DFT results

[PET-MAD-S 1.6+D3(BJ) (machine-learned potential)] Mo2S2SeTe (P3m1), +2% uniaxial strain along [11-20]: volume = 20.4 Å3/atom
[r²SCAN] tantalum (No. 229), uniaxially strained by +0.8% along [110]: volume = 18.1 Å3/atom [experiment: unstrained Ta (Im-3m): volume = 18.06 Å³/atom (diffraction)]